DFT results

According to PET-OMAD-S (machine-learned potential), Al3InAs4 (P-43m) has a bulk modulus B0 of 63 GPa.

At the PBEsol level, an arsenic-for-sulfur substitution (As_S) in Hg2STe (P-4m2) (-0.5% biaxial strain in the (001) plane, 1/8 doping) (remark: doubtful: it includes the strain energy of another functional's geometry) shows a substitution energy of 0.8 eV.

At the PET-OMAD-S (machine-learned potential) level, Sn6CuAu5 (R-3) shows a Voigt–Reuss–Hill shear modulus of 25.06 GPa, an E_Hill of 68.42 GPa, a stiffness matrix element C11 of 109.2 GPa, a stiffness matrix element C12 of 72.64 GPa, a stiffness matrix element C13 of 61.93 GPa and a stiffness matrix element C33 of 153.9 GPa.

According to LDA, the (11-20) surface of WC-type NbN (P-6m2) (11.7 Å film) has a WF of 4.3 eV. In the lab, NbN (phase not stated) shows a work function of 3.92 eV.

At the PBEsol level, TaTiSi2 (P-6m2) shows a mean density of states in a window of roughly ±0.2 eV centred on EF of 0.417 states/eV per atom and an average vF of 6.573 10⁵ m/s.

At the LDA level, a sheet of TaHf2S5Se (Cm) (1-layer) (remark: doubtful: it includes the strain energy of another functional's geometry) shows an E_form of -1.4 eV/atom.

At the r2SCAN level, a lead-for-platinum substitution (Pb_Pt) in fluorite-type Ga2Pt (1 of 8 replaced) shows a cell parameter a of 6.028 Å, a mean dopant–neighbour distance over the 8 closest atoms of 2.897 Å and a relative change in mean atomic volume of 4.849 %.

According to rev-vdW-DF2, a (110) film of PbS (≈8-Å-thick layer) has an ionization energy of 4.8 eV.

At the r2SCAN+rVV10 level, neutral nickel on the sulfur site (Ni_S) (site 2 of 2) in NiPS3 (C2/m) (30-atom simulation cell) shows a calculated maximum gap around the Fermi energy of 0.949 eV and a calculated ε(lowest unoccupied) − ε(highest occupied) of 0.949 eV. Experiment gives undoped NiPS3 (monoclinic layered, C2/m) a band gap of 1.8 eV (single crystal, spectroscopic ellipsometry).

At the LDA level, an arsenic-for-selenium substitution (As_Se) (site 2 of 2) in 3R-MoSe2 (1 of 24 replaced) (remark: doubtful: it includes the strain energy of another functional's geometry) shows a substitution energy of 1.4 eV.

According to PBEsol, VNbTaC3 (P-6) has a mean density of states in a window of roughly ±0.4 eV centred on EF of 0.507 states/eV per atom.

At the r2SCAN+D4 level, the (10-10) wurtzite GaN surface (P63mc) (film 5.5 angstroms in thickness) (remark: doubtful: it includes the strain energy of another functional's geometry) shows a specific surface energy of 1.9 J/m2.